DFT (r2SCAN) run on Mg2SnS2Te in P3m1 finished: length of lattice vector a = 3.962 angstrom, c-axis lattice parameter = 10.03 angstrom, ρ = 4.374 g/cm³, average nearest-neighbor distance = 2.736 angstrom
DFT (r2SCAN) run on MoSi2-type Cr2Al finished: length of lattice vector a = 2.929 angstrom, c-axis lattice parameter = 8.636 angstrom, ρ = 5.870 g/cm³, average nearest-neighbor distance = 2.443 angstrom, shortest Al–neighbor distance in the first coordination shell = 2.616 angstrom, first-shell Al bond distance (max.) = 2.929 angstrom [expt.: a = 3.01 Å (MoSi2 type), density = 5.633 g/cm³ (X-ray)]
DFT (r2SCAN) run on PtPd2Tl in P4/mmm, +1.6% biaxial strain in the (001) plane finished: length of lattice vector a = 4.178 angstrom, c-axis lattice parameter = 3.854 angstrom, ρ = 15.12 g/cm³, average nearest-neighbor distance = 2.842 angstrom, shortest Pd–neighbor distance in the first coordination shell = 2.842 angstrom, first-shell Pd bond distance (max.) = 2.954 angstrom
DFT (r2SCAN) run on Ba5V5O14 in P-3m1, +0.5% biaxial strain in the (0001) plane finished: length of lattice vector a = 5.803 angstrom, c-axis lattice parameter = 12.01 angstrom, ρ = 5.524 g/cm³, average nearest-neighbor distance = 2.038 angstrom, shortest O–neighbor distance in the first coordination shell = 1.701 angstrom, first-shell O bond distance (max.) = 2.009 angstrom [expt.: unstrained Ba5V5O14 (P-3m1): a = 5.78, c = 11.897 Å (powder, Guinier XRD)]
DFT (PBEsol) run on MnCoFe6Pt2Ni6 in Cm finished: length of lattice vector a = 10.13 angstrom, b lattice parameter = 5.055 angstrom, c-axis lattice parameter = 8.787 angstrom, ρ = 10.74 g/cm³, average nearest-neighbor distance = 2.482 angstrom, conventional unit-cell parameter β = 125.1 deg
DFT (r2SCAN) run on Ni8CuRhAl10 in I4/mmm, +4.5% biaxial strain in the (001) plane finished: length of lattice vector a = 4.245 angstrom, c-axis lattice parameter = 27.66 angstrom, ρ = 6.037 g/cm³, average nearest-neighbor distance = 2.521 angstrom, shortest Ni–neighbor distance in the first coordination shell = 2.509 angstrom, first-shell Ni bond distance (max.) = 2.535 angstrom
DFT (PBEsol) run on InAlS3 in R3c, +1% biaxial strain in the (0001) plane finished: length of lattice vector a = 6.360 angstrom, c-axis lattice parameter = 16.69 angstrom, ρ = 4.056 g/cm³, average nearest-neighbor distance = 2.433 angstrom, shortest Al–neighbor distance in the first coordination shell = 2.406 angstrom, first-shell Al bond distance (max.) = 2.490 angstrom
DFT (r2SCAN) run on Pt2Al in Pnma, +2.4% biaxial strain in the (010) plane finished: length of lattice vector a = 5.544 angstrom, b lattice parameter = 3.968 angstrom, c-axis lattice parameter = 8.132 angstrom, ρ = 15.49 g/cm³, average nearest-neighbor distance = 2.554 angstrom, shortest Al–neighbor distance in the first coordination shell = 2.544 angstrom
DFT (PBEsol) run on Ta5Se4 in I4/m finished: length of lattice vector a = 9.868 angstrom, c-axis lattice parameter = 3.347 angstrom, ρ = 12.44 g/cm³, average nearest-neighbor distance = 2.614 angstrom
hybrid DFT (HSE06) run on La4Ti3O12 in R-3 finished: length of lattice vector a = 5.545 angstrom, c-axis lattice parameter = 26.16 angstrom, ρ = 6.373 g/cm³, average nearest-neighbor distance = 2.012 angstrom, shortest O–neighbor distance in the first coordination shell = 1.857 angstrom, first-shell O bond distance (max.) = 2.094 angstrom [expt.: a = 5.551, c = 26.178 Å (12R)]
DFT (r2SCAN) run on Ga3B3As4Bi2 in P3m1, +4.5% uniaxial strain along [11-20] finished: length of lattice vector a = 3.879 angstrom, c-axis lattice parameter = 18.96 angstrom, ρ = 6.274 g/cm³, average nearest-neighbor distance = 2.268 angstrom, shortest Ga–neighbor distance in the first coordination shell = 2.408 angstrom, average transverse strain = -0.880 %
DFT (r2SCAN) run on Al5B2P2As5 in R3m, +3% biaxial strain in the (0001) plane finished: length of lattice vector a = 3.914 angstrom, c-axis lattice parameter = 65.05 angstrom, ρ = 3.424 g/cm³, average nearest-neighbor distance = 2.302 angstrom, shortest P–neighbor distance in the first coordination shell = 2.333 angstrom, first-shell P bond distance (max.) = 2.386 angstrom